Computed values

Sn3Ge6C in R3m by DFT-PBEsol -> formation enthalpy 0.41 eV per atom
Hf4C3O in R-3m by DFT-r2SCAN -> formation enthalpy -1.54 eV per atom
Co3Mn2Ge in P63/mmc by DFT-r2SCAN (remark: doubtful: it includes the strain energy of another functional's geometry) -> formation enthalpy -0.16 eV per atom
PtHfSi in P-62m by LAK -> formation enthalpy -1.07 eV per atom
NiPtFe3Cu in Pm by MACE-MPA-0 (machine-learned potential) -> formation enthalpy 0.00 eV per atom
PtHf2S4Te2 in P3m1 by vdW-DF-C09 (remark: doubtful: it includes the strain energy of another functional's geometry) -> formation enthalpy -1.20 eV per atom
Li2Ni9Fe in P4/mmm by PET-OMat-S (machine-learned potential) -> formation enthalpy -0.03 eV per atom
Pd2CaBaSi2 in P4mm by DFT (LDA) (remark: doubtful: it includes the strain energy of another functional's geometry) -> formation enthalpy -0.67 eV per atom
ZnGdSi in P-6m2 by MACE-MPA-0 (machine-learned potential) -> formation enthalpy -0.64 eV per atom
PdNiSn2 in P4mm by DFT-PBEsol -> formation enthalpy -0.29 eV per atom
InAu3Mg4 in P4/mmm by DFT-PBEsol -> formation enthalpy -0.46 eV per atom
C6H8FNSe2 in P41 by r2SCAN+D3(BJ) (remark: doubtful: the cell isn't fully relaxed) -> formation enthalpy -0.09 eV per atom
SbSO in I4/mmm by TM -> formation enthalpy -0.85 eV per atom
C4H10N4O2 in P21/c by DFT (LDA) (remark: doubtful: it includes the strain energy of another functional's geometry) -> formation enthalpy -0.47 eV per atom
SnMgN2 in R-3m by SevenNet-0 (machine-learned potential) -> formation enthalpy -0.27 eV per atom
NiVTiSi3 in Amm2 by BEEF-vdW -> formation enthalpy -0.42 eV per atom
TiVPt2Se8 in P2/m by GAM (remark: doubtful: it includes the strain energy of another functional's geometry) -> formation enthalpy -0.21 eV per atom
Sn2Rh in Fm-3m by vdW-DF-C09 -> formation enthalpy -0.38 eV per atom
RuHfGe in Pnma by PET-OMat-S (machine-learned potential) -> formation enthalpy -0.69 eV per atom
Zn2Cr4CAs in P-3m1 by PET-OMat-S (machine-learned potential) -> formation enthalpy 0.14 eV per atom
CoPS in P21/c by DFT-HSE06 -> formation enthalpy -0.61 eV per atom
HgMg4S5 in R-3m by vdW-DF (remark: doubtful: it includes the strain energy of another functional's geometry) -> formation enthalpy -1.35 eV per atom
W3Al in P4/mmm by MS2 (remark: doubtful: it includes the strain energy of another functional's geometry) -> formation enthalpy 0.16 eV per atom
Bi2Te3 in R-3c by DFT (LDA) (remark: doubtful: it includes the strain energy of another functional's geometry) -> formation enthalpy -0.07 eV per atom [experiment: Bi2Te3 (R-3m): formation enthalpy = -79.21 kJ/mol (powder, 298 K, EMF of concentration cells)]